| Crystal | Symmetry | Theory | Result | lab value |
|---|---|---|---|---|
| Ga₂Ir₃La | P6/mmm, No. 191 | linear response in PBEsol | λ 1.54 | electron–phonon coupling constant 0.63 (hexagonal CeCo3B2-type, ceramic, by McMillan's formula, heat capacity and Tc) |
| CuTl2 | I4/mcm | r2SCAN meta-GGA | calculated density 11.85 g/cm^3; E_compound − E_competing phases 190 meV/atom; cohesion energy 2.50 eV atom⁻¹; total density of states (TDOS) at E_F 0.40 per eV per atom | - |